{"formula": "tetragonal ordered PbSe0.2S0.8", "sg": "I4/m", "xc": "DFT (r2SCAN)", "bulk modulus [GPa]": 56}
{"formula": "orthorhombic Br5Mn2PbSeTl", "sg": "Amm2", "xc": "r²SCAN+U+rVV10", "bulk modulus [GPa]": 31}
{"formula": "rhombohedral LuN2Ta2", "sg": "R-3m", "xc": "DFT (r2SCAN)", "bulk modulus [GPa]": 259}
{"formula": "cubic ordered Mg0.75Hg0.25Te", "sg": "P-43m", "xc": "r²SCAN+rVV10", "bulk modulus [GPa]": 40}
{"formula": "RbCd7Tl3In3Sb13", "sg": "R3m", "xc": "r²SCAN+rVV10", "bulk modulus [GPa]": 38}
{"formula": "orthorhombic CuLa2SSbSe4", "sg": "Pnma", "xc": "r²SCAN+rVV10", "bulk modulus [GPa]": 62}
{"formula": "Sc6Si10O29", "sg": "C2", "xc": "DFT (r2SCAN)", "bulk modulus [GPa]": 133}
{"formula": "hexagonal B8LiV3", "sg": "P6/mmm", "xc": "DFT (r2SCAN)", "bulk modulus [GPa]": 199}
{"formula": "orthorhombic B2Mo2Ta5W2", "sg": "Cmmm", "xc": "DFT (r2SCAN)", "bulk modulus [GPa]": 267}
{"formula": "orthorhombic CdCsRbSe4Si", "sg": "Pca2_1", "xc": "r²SCAN+rVV10", "bulk modulus [GPa]": 25}
{"formula": "tetragonal O5PV2", "sg": "I4_1/amd", "xc": "r²SCAN+U", "bulk modulus [GPa]": 174}
{"formula": "monoclinic MoNb3O8", "sg": "Cm", "xc": "r²SCAN+U", "bulk modulus [GPa]": 166}
{"formula": "Gd2Mo2O7", "sg": "I41/a", "xc": "r²SCAN+U", "bulk modulus [GPa]": 194, "experiment": "Gd2Mo2O7 (Fd-3m): bulk modulus 151.8 GPa (powder, 295 K, synchrotron XRD in a diamond anvil cell)"}
{"formula": "tolovkite (IrSSb)", "xc": "r²SCAN+D4", "bulk modulus [GPa]": 156}
{"formula": "orthorhombic AgCuO4V", "sg": "Pnma", "xc": "r²SCAN+U", "bulk modulus [GPa]": 99}
{"formula": "monoclinic GeNaO5V", "sg": "P2_1/c", "xc": "r²SCAN+rVV10", "bulk modulus [GPa]": 81}
{"formula": "trigonal Cr2Ge2Ni2O9", "sg": "P-3c1", "xc": "r²SCAN+U", "bulk modulus [GPa]": 233}
{"formula": "orthorhombic Ru2Te5Zn", "sg": "Imm2", "xc": "r²SCAN+rVV10", "bulk modulus [GPa]": 88}
{"formula": "cubic Ba2IrO6Sc", "sg": "Fm-3m", "xc": "DFT (r2SCAN)", "bulk modulus [GPa]": 164}
{"formula": "orthorhombic Gd2O5Ti", "sg": "Pnma", "xc": "DFT (r2SCAN)", "bulk modulus [GPa]": 142}
{"formula": "tetragonal Cu9LaZn4", "sg": "I4/mcm", "xc": "DFT (r2SCAN)", "bulk modulus [GPa]": 118}
{"formula": "trigonal Al2MnOs3", "sg": "P-3m1", "xc": "DFT (r2SCAN)", "bulk modulus [GPa]": 263}
{"formula": "triclinic La2Mo2O12TaTl", "sg": "P-1", "xc": "DFT (r2SCAN)", "bulk modulus [GPa]": 54}
{"formula": "orthorhombic BaBr3Na", "sg": "Pnma", "xc": "DFT (r2SCAN)", "bulk modulus [GPa]": 22}